Calculated properties

## As2NiTi6 [P-62m]
HSE06 results
calculated band gap: 0.0 eV

## Sn4SSe2Te [P4mm]
PBEsol results
energy of formation: -0.4 eV/atom

## InSb [Pmna], +3% uniaxial strain along [001], other dimensions held
PET-MAD-S 1.6 (machine-learned potential) results
energy relative to the unstrained cell: 5.708 meV/atom
uniaxial stress, positive in tension: 2.101 GPa

## Mg2Sc2Ti [I4/mmm], +1.5% shear strain between [001] and [110]
PBEsol results
calculated band gap: 0.0 eV

## MnRe2O8 (manganese(II) perrhenate) [P-3m1], +1% biaxial strain in the (0001) plane
r2SCAN+rVV10 results
remark: not the ground state
net moment: 0.5 μB/atom

## Ge3Hf4SiTi2 [Amm2]
r2SCAN+D3(BJ) results
volume: 17 Å³/atom

## AlAs3Ga3P [Pmm2], on the lattice of Ga3AlPSb3
HSE12s+SOC results
calculated smallest direct gap: 0.476 eV

## AsCs2Eu2P [P4mm]
MACE-MPA-0 (machine-learned potential) results
bulk modulus: 20 GPa

## PuSi3 [Pm-3m]
PBEsol results
remark: not the ground state
volume: 16 Å³/atom

## Mg3Se4Sn3Te2 [C2/m]
SevenNet-0 (machine-learned potential) results
energy of formation: -0.6 eV/atom

## Cu7Pt2 [P-31m]
SevenNet-l3i5 (machine-learned potential) results
elastic constant C44: 45.72 GPa
Poisson's ratio (Hill average): 0.375
longitudinal speed of sound in a polycrystal: 4.653 km/s
transverse speed of sound in a polycrystal: 2.080 km/s
elastic Debye temperature: 298.8 K

## Bi2FeY6 [P-62m]
PBEsol+DMFT results
largest lasting moment of a d shell in the paramagnet: 0.489 μB
largest instantaneous moment of a d shell: 1.934 μB
mass enhancement of the quasiparticles: 1.125

## Cl2I2K2Mg [I4/mmm]
HSE06 results
calculated band gap: 4.7 eV

## Br2La2Sn [R-3m]
CAM-B3LYP results
calculated smallest direct gap: 3.734 eV

## As4Rb4TiZr [I222], on the lattice of Rb4ZrTiSb4
r²SCAN results
calculated band gap: 0.8 eV

## CuGaCl4 [I-4]
HSE06 results
volume: 28 Å³/atom
experimental value: CuGaCl4 (P-42c): volume = 24.90 Å³/atom (288 K, diffraction)